Simulation summary

Compound	Symmetry	experiment	Method	Remark	Net moment [μB/atom]
ScCoC2	Amm2	-	r2SCAN	-	0.0
LuIrBe	No. 187	-	r2SCAN	-	0.0
W3TeI4	No. 2	-	r2SCAN+D4	-	0.0
Li2AgB2	P-3m1	-	r2SCAN	-	0.0
Cs2Au3S2I	No. 166	-	PBE	-	0.0
Li2Y4As2Te3	No. 44	-	PBE	-	0.0
SbBS3	No. 198	-	r2SCAN	-	0.0
Ba3MnNb2O9	P-3m1	saturation moment per atom 0.3267 μB (polycrystal, in a saturating field, 1.5 K, dc magnetization up to 35 T)	PBE	-	0.0
NaGe2VO6	No. 15	-	r2SCAN	-	0.0
LiMg2Ni5B	No. 107	-	r2SCAN	-	0.0
La3Eu2Pb3	No. 193	-	r2SCAN	-	0.1
Ta4V7Os2Ir3	No. 1	-	r2SCAN	-	0.0
K2NiO3	No. 15	-	r2SCAN	-	0.0
RbCr2F6	No. 119	-	r2SCAN+U	-	0.0
Nb5AuBeGa	No. 69	-	r2SCAN	-	0.0
Li4HfGeN4	No. 11	-	r2SCAN	-	0.0
EuIn2	No. 194	-	r2SCAN	-	2.3
UNBr	I4/mmm	-	r2SCAN+rVV10	the magnetic order is undecided	0.7
Ag3CuF6	No. 163	-	r2SCAN+rVV10	the magnetic order is undecided	0.2
Hf6O9N2	No. 1	-	PBE	-	0.0
Rb2InBr5	Cmcm	-	r2SCAN+rVV10	-	0.0
Cu2HgS2	No. 38	-	r2SCAN	-	0.0
NaZnP	No. 160	-	r2SCAN+rVV10	-	0.0
CuCrSnS4	No. 74	-	PBE	-	0.0